DFT results

Q: What does HSE06@PBE give for a sheet of Mo2SSe3?
A: The calculated direct band gap is 1.934 eV.

Q: What does r2SCAN+rVV10 give for Janus SnSSe [P3m1] (at 3 GPa)?
A: The calculated direct band gap is 1.459 eV.

In the lab, unstrained Li2ZnSnS4 (Pc) shows a band gap of 2.87 eV (powder, diffuse reflectance).
Q: What does DFT-LDA give for Li2ZnSnS4 [I-42m] (+1.5% strain applied along the [100] axis)?
A: The calculated direct band gap is 1.514 eV.

Q: What does DFT-LDA give for a two-dimensional (2D) nanosheet of AsSbSTe2 (in-plane εxx = εyy = +1.6%)?
A: The calculated direct band gap is 0.864 eV.